Simulation summary

## Cs2CO3 (P2_1/c)
r2SCAN meta-GGA results
E_coh: 4.78 eV atom⁻¹

## intermetallic ScCu2 (I4/mmm)
HSEsol results
enthalpy of formation: -0.26 eV atom⁻¹

## Lu (P63/mmc)
BEEF-vdW results
elastic stiffness constant C33: 95.5 GPa
elastic stiffness constant C44: 29.9 GPa
elastic stiffness constant C66: 30.9 GPa
measured: C33 = 80.9 GPa (single crystal), C44 = 26.8 GPa (single crystal), C66 = 29.12 GPa (hcp, single crystal, 77.2 K)

## trippkeite (CuAs2O4)
AM05, Reuss's bound, as under hydrostatic pressure results
bulk modulus B: 7 GPa

## Sb2O5 (C2/c)
HSE06 hybrid DFT results
unit-cell edge length a: 12.684 Å
b-axis length: 4.801 Å
lattice parameter c: 5.442 Å
β: 103.66 degrees
measured: a = 12.65, b = 4.78, c = 5.42 Å (powder, X-ray diffraction, on the paper's own axes)

## zinc chromium oxide (ZnCr2O4) (Fd-3m)
rVV10 results
enthalpy of formation: -2.05 eV atom⁻¹
measured: formation enthalpy = -1554 kJ/mol, or -2.3008 eV/atom (298 K)

## barium manganese fluoride (BaMnF4) (Cmc2_1)
r2SCAN+D3 results
unit-cell edge length a: 4.245 Å
b-axis length: 14.967 Å
lattice parameter c: 5.918 Å
measured: a = 4.237, b = 15.17, c = 6.021 Å (296 K, diffraction, on the paper's own axes)

## LaPd2As2 (I4/mmm)
r2SCAN0 results
cell volume per atom: 19.2 Å^3/atom